Simulation summary

[HSE06@PBE] γ-P3N5 (space group Imm2), at 4 GPa: calculated direct band gap = 4.703 eV
[rev-vdW-DF2] α-MoO3 (space group Pnma), -1% uniaxial strain along [100]: calculated direct band gap = 2.647 eV [experiment: MoO3 (orthorhombic alpha-MoO3, Pnma): smallest direct gap = 3.2 eV (nanostructure, diffuse reflectance spectroscopy)]
[PBE] Ti5Se4 (space group I4/m), +1.5% biaxial strain in the (001) plane: DOS near EF (about ±0.2 eV) = 0.792 states/eV per atom, elastic strain energy = 4.386 meV atom⁻¹, mean biaxial stress (tension positive) = 2.363 GPa
[PBEsol] Ti2CoCu (space group P4/mmm), +0.5% biaxial strain in the (100) plane: DOS near EF (about ±0.2 eV) = 1.267 states/eV per atom, ⟨vF⟩ = 2.385 10⁵ m/s, near-EF spin polarization = 0.74 %, elastic strain energy = 0.126 meV atom⁻¹, mean biaxial stress (tension positive) = 0.451 GPa
[PBEsol] Ba2CaAs2 (space group Cmc21), +3.6% biaxial strain in the (001) plane: hole effective mass mh* harmonically averaged over directions = 0.643 m0, mean biaxial stress (tension positive) = 1.750 GPa
[rigid-ion Morse (force field)] TiSnO4 (space group Pnc2), -2.4% uniaxial strain along [010]: elastic strain energy = 4.494 meV atom⁻¹, uniaxial normal stress (compression negative) = -5.275 GPa
[MACE-MPA-0 (machine-learned potential)] B2 CoFe: enthalpy of formation = -0.1 eV per atom
[LDA] SrSnO3 (space group Pm-3m), at 20 GPa: lowest zone-center optical phonon frequency (negative if imaginary) = 115.4 cm⁻¹, average ε∞ = 4.003, orientationally averaged refractive index in the long-wavelength limit = 2.001, birefringence Δn (ne − no) = 0.000